{"compound": "tetragonal strontium titanium oxide", "space_group": "I4/mcm", "system": "(110)-plane biaxial strain: +1.5%, cell clamped out of plane", "method": "HSE06", "computed smallest direct gap [eV]": 3.260, "energy relative to the unstrained cell [meV/atom]": 6.557, "mean in-plane stress, positive in tension [GPa]": 6.379, "observed": "unstrained SrTiO3 (I4/mcm): band gap 3.2 eV (single crystal, 4.2 K, spectroscopic ellipsometry)"}